Ni3Cu3In2 [R-3m] by DFT-PBE -> cell volume per atom 13.7 Å^3/atom
cubic GaN, biaxially strained by +2.4% in the (110) plane by PET-OMat-S (machine-learned potential) -> cell volume per atom 12.2 Å^3/atom; vs expt.: unstrained GaN (P63mc): volume 11.52 Å³/atom (diffraction)
tetragonal LiInO2 [I41/amd] by SCAN -> cell volume per atom 10.8 Å^3/atom
monoclinic GeSn2N4 [P21/m] by DFT-PBE -> cell volume per atom 15.6 Å^3/atom
monoclinic Na4Fe3O6 [C2/m] by PBE+U -> cell volume per atom 14.7 Å^3/atom
rhombohedral In3GaO6 [R3], biaxially strained by +2.4% in the (11-20) plane by DFT-PBEsol -> cell volume per atom 12.2 Å^3/atom
hexagonal YSc [P-6m2], biaxially strained by +2.4% in the (0001) plane by DFT-PBEsol -> cell volume per atom 28.3 Å^3/atom
cubic LuDyFe4 [F-43m] by DFT-PBEsol -> cell volume per atom 14.5 Å^3/atom
auricupride (AuCu3), +2% [001] uniaxial strain by AM05 -> cell volume per atom 12.8 Å^3/atom; vs expt.: unstrained AuCu3 (Pm-3m): volume 13.08 Å³/atom (diffraction)
tetragonal EuNi9Sn2 [P4/mbm] by PBE+U -> cell volume per atom 13.9 Å^3/atom
monoclinic Hf2SeTe3 [Pm] by PET-MAD-S 1.6 (machine-learned potential) -> cell volume per atom 30.9 Å^3/atom
cubic Sc4Co7Ge6 [Im-3m], +0.8% [111] uniaxial strain by PET-OMAD-S (machine-learned potential) -> cell volume per atom 13.7 Å^3/atom
Pb2HgSn2Te5 [P4mm], +2% biaxial strain in the (001) plane by PET-OMAD-S (machine-learned potential) -> cell volume per atom 31.6 Å^3/atom
rhombohedral Pd4GeSi3 [R3] by DFT-PBE -> cell volume per atom 15.0 Å^3/atom
rhombohedral Bi2Te3 [R-3m], biaxially strained by -0.75% in the (0001) plane by DFT (LDA) -> cell volume per atom 32.9 Å^3/atom; vs expt.: unstrained Bi2Te3 (R-3m): volume 33.87 Å³/atom (diffraction)
Na6Se2O8FCl [Fm-3m] by DFT-PBEsol -> cell volume per atom 15.5 Å^3/atom